* KNaTiO$_{3}$ (space group C2/c, no. 15): HSE06 calculated minimum vertical gap between the valence and conduction bands 5.51 eV, calculated density 3.04 g/cc, decomposition energy (negative if stable) -16 meV per atom
* β-SnS: HSE06+D3 calculated minimum vertical gap between the valence and conduction bands 0.96 eV, calculated E$_{g}$ (with SOC) 0.30 eV, calculated density 5.54 g/cc, decomposition energy (negative if stable) 17 meV per atom; vs measured: SnS (Pnma): band gap = 1.08 eV (300 K, optical absorption); SnS (alpha-SnS, orthorhombic Pnma): smallest direct gap = 1.39 eV (single crystal, 27 K, spectroscopic ellipsometry); SnS (orthorhombic, Pnma): density = 5.08 g/cm³